{"formula": "Ti2SnO6", "sg": "P-31m", "xc": "r²SCAN", "shear modulus [GPa]": 119, "Young's modulus [GPa]": 303}
{"formula": "ZnTa2N4", "sg": "Fd-3m", "xc": "r²SCAN", "shear modulus [GPa]": 128, "Young's modulus [GPa]": 322}
{"formula": "Sr6CaZr(BO3)6", "sg": "R-3", "xc": "r2SCAN+rVV10", "shear modulus [GPa]": 43, "Young's modulus [GPa]": 110}
{"formula": "PdV2O6", "sg": "P-1", "xc": "r2SCAN+U+rVV10", "shear modulus [GPa]": 56, "Young's modulus [GPa]": 145}
{"formula": "L12 TiIr3", "sg": "Pm-3m", "xc": "r²SCAN", "shear modulus [GPa]": 182, "Young's modulus [GPa]": 459}
{"formula": "CsTiNb2W8Si22N44", "sg": "Pm", "xc": "r²SCAN", "shear modulus [GPa]": 44, "Young's modulus [GPa]": 109}
{"formula": "TiNiSi", "sg": "P-62m", "xc": "r²SCAN", "shear modulus [GPa]": 109, "Young's modulus [GPa]": 274}
{"formula": "MnScReO7", "sg": "P-3", "xc": "r2SCAN+U+rVV10", "shear modulus [GPa]": 41, "Young's modulus [GPa]": 103}
{"formula": "Hf2TeO7", "sg": "P21/c", "xc": "r²SCAN", "shear modulus [GPa]": 69, "Young's modulus [GPa]": 177}
{"formula": "Mg3Zn11O14", "sg": "P3", "xc": "r2SCAN+rVV10", "shear modulus [GPa]": 42, "Young's modulus [GPa]": 115}
{"formula": "BaNiAs2O7", "sg": "P21/c", "xc": "r2SCAN+U", "shear modulus [GPa]": 33, "Young's modulus [GPa]": 82}
{"formula": "Ba3Zr2S7", "sg": "Pnma", "xc": "r2SCAN+rVV10", "shear modulus [GPa]": 26, "Young's modulus [GPa]": 68, "experiment": "Ba3Zr2S7 (P42/mnm): Young's modulus = 69 GPa (nanoindentation of a single crystal)"}
{"formula": "Cr2B9P13", "sg": "P3m1", "xc": "r²SCAN", "shear modulus [GPa]": 149, "Young's modulus [GPa]": 342}
{"formula": "Ir3Be2Si", "sg": "P-3m1", "xc": "r²SCAN", "shear modulus [GPa]": 150, "Young's modulus [GPa]": 384}
{"formula": "clinopyroxene NaTiSi2O6", "xc": "r²SCAN", "shear modulus [GPa]": 62, "Young's modulus [GPa]": 156}
{"formula": "TiVO4", "sg": "C2/m", "xc": "r2SCAN+U", "shear modulus [GPa]": 63, "Young's modulus [GPa]": 169}
{"formula": "Sr3Ge4", "sg": "Cmcm", "xc": "r²SCAN", "shear modulus [GPa]": 24, "Young's modulus [GPa]": 59}
{"formula": "TlMoO3", "sg": "Pm-3m", "xc": "r2SCAN+rVV10", "shear modulus [GPa]": 112, "Young's modulus [GPa]": 286}
{"formula": "PmAlO3", "sg": "R-3c", "xc": "r²SCAN", "shear modulus [GPa]": 129, "Young's modulus [GPa]": 320}
{"formula": "K2H6C3(HCO3)2", "sg": "C2/c", "xc": "r2SCAN+rVV10", "shear modulus [GPa]": 10, "Young's modulus [GPa]": 27}
{"formula": "In3Se4S", "sg": "Cm", "xc": "r2SCAN+rVV10", "shear modulus [GPa]": 12, "Young's modulus [GPa]": 33}
{"formula": "In4Te3Se", "sg": "P2/c", "xc": "r2SCAN+rVV10", "shear modulus [GPa]": 14, "Young's modulus [GPa]": 39}
{"formula": "ThFe4P12", "sg": "Im-3", "xc": "GGA-PBEsol", "shear modulus [GPa]": 149, "Young's modulus [GPa]": 350}
{"formula": "NaBC7", "sg": "Pm", "xc": "r²SCAN", "shear modulus [GPa]": 78, "Young's modulus [GPa]": 190}